Computed values

HgO4S (F-43m, #216) by SevenNet-l3i5 (machine-learned potential) → E_f -0.85 eV atom⁻¹; vs measured: HgO4S (Pmn21): formation enthalpy = -707.4 kJ/mol (powder, standard thermochemical table)